AlPbP (R3m, rhombohedral) was studied in SCAN+rVV10, where its near-Fermi-level density of states (DOS, window half-width ≈ 0.2 eV) equals 0.391 states/eV per atom.

Within rVV10, MoVSe4 (P-6m2) (on the lattice of MoVS4) is found to have a near-Fermi-level density of states (DOS, window half-width ≈ 0.2 eV) of 0.317 states/eV per atom, a spin polarization near E_F of -22.30 % and a max. atomic spin moment m_s of 0.707 Bohr magnetons.

Within r²SCAN+SOC, V4InSnC2 (P-6m2) is found to have a near-Fermi-level density of states (DOS, window half-width ≈ 0.2 eV) of 0.726 states/eV per atom.

As measured, unstrained Fe3Pt (Pm-3m) has an ordered moment of 2.7 μB (for Fe). L12-ordered Fe3Pt (+1.2% biaxial strain in the (110) plane) was studied in TM, where its near-Fermi-level density of states (DOS, window half-width ≈ 0.2 eV) equals 1.000 states/eV per atom, its ⟨v_F⟩ equals 3.203 10⁵ m/s, its spin polarization near E_F equals -64.53 %, its max. atomic spin moment m_s equals 2.767 Bohr magnetons, its E_strained − E_unstrained equals 1.094 meV atom⁻¹ and its mean biaxial stress (tension positive) equals 1.557 GPa.